Calculated properties

Calculations on monoclinic CsH₂PO₄ [No. 11] with rVV10 yield a bulk modulus of 27 GPa.

With optB86b-vdW, we obtain for Th3P4-type La₃S₄ an energy of formation of -2.3 eV/atom. Experimentally, it has a formation enthalpy of -401 kcal/mol (298 K).

Calculations on spinel ZnCr₂Se₄ with PBE+U yield a lattice constant a of 10.675 Å. In the lab, ZnCr2Se4 (Fd-3m) shows a = 10.498 Å (cubic spinel, 300 K, X-ray diffraction).

With BLYP, we obtain for B1 RbCl a lattice constant a of 6.810 Å. Experimentally, it has a = 6.548 Å (rock salt, 293 K).